First-principles data

Q: What does WC give for ordered Cd$_{0.4}$Zn$_{0.6}$S (space group R3m)?
A: The volume is 21.2 A^3/atom.

Task: estimate the PBE result for InAl2PAs2 (space group Imm2) (-1.2% biaxial strain in the (010) plane).
Answer: volume 24.0 A^3/atom

Task: estimate the revPBE result for Ga2S2Te (space group I41md) (at 4 GPa).
Answer: volume 24.6 A^3/atom

Task: estimate the RPBE result for NiZnPCl (space group I$\bar{4}$m2).
Answer: volume 17.5 A^3/atom

Task: estimate the PBEsol result for ZnNa$_{2}$GeO$_{4}$ (space group C222$_{1}$).
Answer: volume 13.5 A^3/atom
As measured, ZnNa2GeO4 (Pc) has a volume of 13.26 Å³/atom (diffraction).

Q: What does PBE+D3(BJ) give for ordered MoS$_{1.25}$Se$_{0.75}$ (space group Pm)?
A: The volume is 18.2 A^3/atom.

Q: What does MACE-MPA-0 (machine-learned potential) give for spinel zinc gallate (space group Fd$\bar{3}$m)?
A: The volume is 10.8 A^3/atom.

Task: estimate the SevenNet-l3i5 (machine-learned potential) result for beta-silicon nitride.
Answer: volume 10.6 A^3/atom
When Si3N4 (P63/m) is measured, the volume is 10.40 Å³/atom (295 K, diffraction).

Task: estimate the r2SCAN result for LiInTe2 (space group R3m).
Answer: volume 33.1 A^3/atom

Q: What does LDA give for t-tellurium (-0.75% (11$\bar{2}$0) biaxial strain)?
A: The volume is 31.8 A^3/atom.
Experiment gives unstrained Te (P3221) a volume of 33.77 Å³/atom (diffraction).

Task: estimate the PBEsol result for SnHfSr$_{2}$O$_{6}$ (space group P4/mmm).
Answer: volume 13.6 A^3/atom

Q: What does PBEsol give for Mo$_{2}$WSi$_{6}$ (space group C222) (uniaxial strain ε = -0.8% along [010])?
A: The volume is 13.2 A^3/atom.